{"compound": "In5P2As3", "space_group": "I-4m2", "method": "r2SCAN meta-GGA", "volume [Å³/atom]": 27.4}
{"compound": "dicalcium ruthenate", "space_group": "Cmce, no. 64", "system": "at a pressure of 8 GPa", "method": "r2SCAN meta-GGA", "volume [Å³/atom]": 11.9, "experiment": "Ca2RuO4 (Pbca) at ambient pressure: volume = 12.69 Å³/atom (diffraction)"}
{"compound": "Pt5SnSb", "space_group": "P4/mmm", "method": "OFR2", "volume [Å³/atom]": 17.4}
{"compound": "Ni3Se4", "space_group": "Fd-3m", "system": "+0.5% biaxial strain in the (001) plane", "method": "PET-OMat-S (machine-learned potential)", "volume [Å³/atom]": 17.8, "experiment": "unstrained Ni3Se4 (C2/m): volume = 16.79 Å³/atom (diffraction)"}
{"compound": "Co6TaMg", "space_group": "P4/mmm, no. 123", "method": "BLYP", "volume [Å³/atom]": 12.7}
{"compound": "AsS2", "space_group": "P63/mmc, no. 194", "method": "r2SCAN+D3(BJ)", "volume [Å³/atom]": 19.0}
{"compound": "Pb4MgS5", "space_group": "R-3m, no. 166", "system": "-1.5% [11-20] uniaxial strain", "method": "PET-MAD-S 1.6 (machine-learned potential)", "volume [Å³/atom]": 24.8}
{"compound": "WVB4", "space_group": "Pmmm, no. 47", "system": "+1% [100] uniaxial strain", "method": "PET-MAD-S 1.6 (machine-learned potential)", "volume [Å³/atom]": 8.3}
{"compound": "Nb3ScC2P2", "space_group": "P3m1, no. 156", "system": "+1% [1-100] uniaxial strain", "method": "PET-OMAD-S (machine-learned potential)", "volume [Å³/atom]": 13.7}
{"compound": "SrCd6ZnAg3", "space_group": "Amm2", "system": "at 6 GPa", "method": "PET-OMAD-S (machine-learned potential)", "volume [Å³/atom]": 19.7}
{"compound": "Zn17Y2", "space_group": "R-3m, no. 166", "method": "MACE-MPA-0 (machine-learned potential)", "volume [Å³/atom]": 16.0, "experiment": "volume = 16.07 Å³/atom (diffraction)"}
{"compound": "Ag2CaSi2", "space_group": "I4/mmm, no. 139", "system": "biaxially strained by +1.2% in the (100) plane", "method": "SevenNet-0 (machine-learned potential)", "volume [Å³/atom]": 19.7}
{"compound": "SnCdCu2O4", "space_group": "C2, no. 5", "method": "rev-vdW-DF2", "volume [Å³/atom]": 15.7}
{"compound": "AlHgAg2Sc4", "space_group": "R-3m, no. 166", "method": "r2SCAN meta-GGA", "volume [Å³/atom]": 20.3}
{"compound": "V3Si2C2N3", "space_group": "R3m, no. 160", "method": "GGA-PBEsol", "volume [Å³/atom]": 8.6}
{"compound": "TiNi4Al3", "space_group": "I4/mmm", "method": "BEEF-vdW", "volume [Å³/atom]": 12.6}
{"compound": "Cd2Zn2S3Se", "space_group": "Pmm2, no. 25", "method": "r2SCAN meta-GGA", "volume [Å³/atom]": 23.1}
{"compound": "Al2In3P2Sb3", "space_group": "R3m, no. 160", "method": "r2SCAN meta-GGA", "volume [Å³/atom]": 29.0}
{"compound": "CrPt5", "space_group": "Pm", "system": "+1.2% uniaxial strain along [010]", "method": "PET-OMat-S (machine-learned potential)", "volume [Å³/atom]": 15.3}
{"compound": "GeSiC", "space_group": "Ima2, no. 46", "method": "PET-OMAD-S (machine-learned potential)", "volume [Å³/atom]": 13.5}
{"compound": "Ti2HfSe6", "space_group": "C2/m, no. 12", "method": "rev-vdW-DF2", "volume [Å³/atom]": 22.6}
{"compound": "HgSrS2O8", "space_group": "R-3, no. 148", "method": "r2SCAN meta-GGA", "volume [Å³/atom]": 12.8}
{"compound": "PtSn2ZrSe8", "space_group": "P2/m, no. 10", "method": "vdW-DF2", "volume [Å³/atom]": 28.7}
{"compound": "SnV3O8", "space_group": "P2, no. 3", "system": "biaxially strained by +2.25% in the (100) plane", "method": "MACE-MPA-0 (machine-learned potential)", "volume [Å³/atom]": 11.0}